DFT results

Formula	Symmetry	System	experiment	Method	Remark	Result
Rb2SbCl6	Fm-3m	(111) face, thickness t = 11.7 Å	-	r²SCAN	-	electron work function 5.28 eV
lithium arsenide	Fm-3m	(110) face, thickness t = 6.5 Å	-	PBE	-	E_vac − E_CBM 3.43 eV
SnSSe	P21/m	sheet, 1 layer	-	PBE+D3(BJ)	-	cleavage energy 0.33 J m-2
CsZrBr3	P63/mmc	(10-10) surface, 13.8 Å film	-	PBEsol	-	nearest-neighbor distance averaged over all atoms 2.927 angstrom; slab thickness between the outermost nuclei 11.69 angstrom; minimum distance between any two atoms 2.753 angstrom
TiRuNiAl	P4mm	(110) surface, 8.6 Å film	-	r²SCAN	-	DOS near E_F (about ±0.2 eV) 0.448 states/eV per atom
Ta2F	Fmmm	Se-on-F substitution, substitution level 1/12	-	r²SCAN	-	a 3.377 angstrom; b 4.365 angstrom; length of lattice vector c 13.22 angstrom; average of the 2 shortest interatomic distances from the doping site 2.393 angstrom; ΔV_atom/V_atom 1.819 %
HfZr2TiO8	I-4	In-on-Ti substitution, substitution level 1/4	-	r²SCAN	-	a 5.056 angstrom; length of lattice vector c 10.42 angstrom; average of the 4 shortest interatomic distances from the doping site 2.057 angstrom; ΔV_atom/V_atom 1.021 %
Ga6Al2TeSe7	P3m1	Si substituting for Al (site 2 of 2), 25% Si	-	PBE+D3(BJ)	-	a 3.821 angstrom; length of lattice vector c 31.91 angstrom; average of the 4 shortest interatomic distances from the doping site 2.412 angstrom; ΔV_atom/V_atom -0.070 %
In3Sb	Pmm2	-	-	LDA	-	calculated density 7.651 g/cm3; nearest-neighbor distance averaged over all atoms 3.102 angstrom; a 3.102 angstrom; b 5.349 angstrom; length of lattice vector c 6.099 angstrom; mean separation ⟨d⟩ between indium and its 12 closest neighbors 3.312 angstrom
Ba2HfRuO6	P4/mmm	-	-	r²SCAN	not the ground state	DOS near E_F (about ±0.4 eV) 0.193 states/eV per atom; near-E_F spin polarization -71.59 %; largest local spin magnetic moment μ_spin 1.530 Bohr magnetons
Hf4InAlC2	P-6m2	Cd-on-In substitution, substitution level 1/4	-	PBE	-	substitutional energy 0.62 eV
HfSiO4	Cmmm	(010) surface, 6.5 Å film	-	PBE	doubtful: it includes the strain energy of another functional's geometry	surface energy σ 0.97 J m-2
Mo3ReS8	Pmm2	neutral Mo interstitial, 24-atom cell	-	PBE+D3(BJ)	doubtful: the cells may differ in a second way, such as a distortion that only some of them made, so their differences needn't come from the stated change	DOS near E_F (about ±0.4 eV) 0.318 states/eV per atom
neodymium cuprate	I4/mmm	-	volume = 13.45 Å³/atom (20 K, diffraction)	SevenNet-l3i5 (machine-learned potential)	-	volume per atom 13.9 Å³ per atom
epsilon-FeSi-type nickel monosilicide	-	(001) face, thickness t = 6.8 Å	-	vdW-DF-cx	doubtful: it includes the strain energy of another functional's geometry	surface energy σ 1.41 J m-2
antimony(III) sulfide	C2/m	free-standing 2D crystal, 1L	-	PBE+D3(BJ)	-	cleavage energy 0.31 J m-2